Computed values

Crystal; Space group; Case; Method; Remark; Result; experiment
chalcopyrite BeSiAs2; -; -; r²SCAN; -; "a 5.343 angstrom; c lattice constant 10.64 angstrom"; -
B1 cadmium(II) oxide; -; Cr dopant on a Cd site, 1 out of 16; LDA; -; "a 4.625 angstrom; average distance from the impurity site to the 6 nearest atoms 2.026 angstrom; volume change per atom -1.000 %"; -
TaW2ReSe8; Pmm2, No. 25; -; PBE+D3(BJ); -; "a 3.329 angstrom; lattice constant b 12.46 angstrom; c lattice constant 5.732 angstrom"; -
Ge4OS3; Pm, No. 6; In dopant on a Ge site (site 2 of 4), x_In = 25%; rev-vdW-DF2; -; "a 4.923 angstrom; lattice constant b 3.522 angstrom; c lattice constant 9.396 angstrom; average distance from the impurity site to the 3 nearest atoms 2.591 angstrom; volume change per atom 2.818 %"; -
ZnHgSeTe; R3m, No. 160; -; PBE; -; "a 4.377 angstrom; c lattice constant 21.74 angstrom; density 6.525 g/cc; mean nearest-neighbor separation 2.645 angstrom; shortest interatomic distance 2.615 angstrom"; -
titanium (Ti); -; (0001) surface slab, ≈14-Å-thick layer; PBE; -; "a 2.934 angstrom; mean nearest-neighbor separation 2.779 angstrom; separation of the outermost nuclei along the surface normal 11.39 angstrom"; -
MoSn2S6; C2/m; -; rev-vdW-DF2; -; "a 13.03 angstrom; lattice constant b 3.531 angstrom; c lattice constant 8.575 angstrom; density 4.508 g/cc; mean nearest-neighbor separation 2.485 angstrom; conventional-cell β 101.0 deg"; -
C14 HfAl2; P63/mmc, No. 194; -; r²SCAN; -; "a 5.228 angstrom; c lattice constant 8.662 angstrom"; a = 5.241, c = 8.674 Å (powder X-ray diffraction)
TaNbC2; P-6m2; O substituting for C (next to 3 Nb and 2 Ta), 12.5% O; PBE; -; "a 3.698 angstrom; c lattice constant 4.442 angstrom; average distance from the impurity site to the 5 nearest atoms 2.219 angstrom; volume change per atom -0.131 %"; -
aluminium arsenide (AlAs); Imm2, No. 44; at a (110) biaxial strain of -1.6%; PBEsol; -; "a 3.950 angstrom; lattice constant b 4.064 angstrom; c lattice constant 5.586 angstrom"; -
YSc5N6; C2/m, No. 12; Zr dopant on a Sc site (site 3 of 3), 1 out of 15; PBE; -; "a 10.75 angstrom; lattice constant b 3.240 angstrom; c lattice constant 9.174 angstrom; average distance from the impurity site to the 6 nearest atoms 2.251 angstrom; volume change per atom 0.042 %"; -
D022 CrNi3; -; -; PBEsol; not the ground state; "a 3.456 angstrom; c lattice constant 7.050 angstrom; density 8.995 g/cc; mean nearest-neighbor separation 2.444 angstrom; shortest interatomic distance 2.444 angstrom"; -
Ti5Nb; P6/mmm, No. 191; -; r²SCAN; -; "a 4.616 angstrom; c lattice constant 5.615 angstrom"; -
Ba2SrHf3O9; Cmmm, No. 65; Cl dopant on an O site (site 4 of 4), 1 out of 18; PBE; -; "a 6.041 angstrom; lattice constant b 18.05 angstrom; c lattice constant 4.193 angstrom; average distance from the impurity site to the 2 nearest atoms 2.515 angstrom; volume change per atom 3.677 %"; -
rutile GeO2; P42/mnm; -; LDA; -; "a 4.390 angstrom; c lattice constant 2.875 angstrom; density 6.272 g/cc; mean nearest-neighbor separation 1.876 angstrom; shortest interatomic distance 1.876 angstrom"; a = 4.396 Å (298 K, X-ray powder diffraction), density 6.239 g/cm³ (α, tetragonal, 293 K)
GeSi3O8; Cmmm, No. 65; P dopant on an O site (site 1 of 3), 1 out of 16; PBEsol; -; "a 6.021 angstrom; c lattice constant 5.593 angstrom; average distance from the impurity site to the 3 nearest atoms 2.133 angstrom; volume change per atom 8.904 %"; -
CaZn2Sb2; P-3m1, No. 164; Cu dopant on a Zn site, 1 out of 12; r²SCAN; -; "a 4.422 angstrom; c lattice constant 7.456 angstrom; average distance from the impurity site to the 4 nearest atoms 2.669 angstrom; volume change per atom -0.956 %"; -
Ti2CSi; P21/m; -; PBE; -; "a 4.706 angstrom; lattice constant b 3.074 angstrom; c lattice constant 7.258 angstrom; density 4.338 g/cc; mean nearest-neighbor separation 2.171 angstrom; conventional-cell β 97.89 deg"; -
ScGaO3; R3c; N substituting for O, 16.7% N; PBE; -; "a 5.253 angstrom; c lattice constant 14.14 angstrom; average distance from the impurity site to the 4 nearest atoms 2.156 angstrom; volume change per atom 2.963 %"; -
TaWCo6; P-6m2; Ni substituting for Co (site 2 of 2), 16.7% Ni; PBE; -; "a 5.128 angstrom; c lattice constant 4.137 angstrom; average distance from the impurity site to the 12 nearest atoms 2.553 angstrom; volume change per atom 0.515 %"; -
TiNbAl6; C2/m, No. 12; Ga dopant on an Al site (next to 8 Al, 1 Nb and 3 Ti), 1 out of 18; PBEsol; -; "a 9.384 angstrom; lattice constant b 3.812 angstrom; c lattice constant 7.627 angstrom; average distance from the impurity site to the 12 nearest atoms 2.808 angstrom; volume change per atom -0.256 %"; -
cubic Laves phase ZrV2; -; W dopant on a Zr site, 1 out of 8; r²SCAN; -; "a 7.292 angstrom; average distance from the impurity site to the 16 nearest atoms 2.987 angstrom; volume change per atom -1.766 %"; -
VAlO3; R3c, No. 161; -; PBE; -; "a 4.951 angstrom; c lattice constant 13.46 angstrom"; -
TiBr4; C2/c; S substituting for Br (1-fold site), 4.17% S; PBE+D3(BJ); -; "a 12.11 angstrom; lattice constant b 7.554 angstrom; c lattice constant 6.307 angstrom; average distance from the dopant site to its nearest neighbor 2.195 angstrom; volume change per atom -0.699 %"; -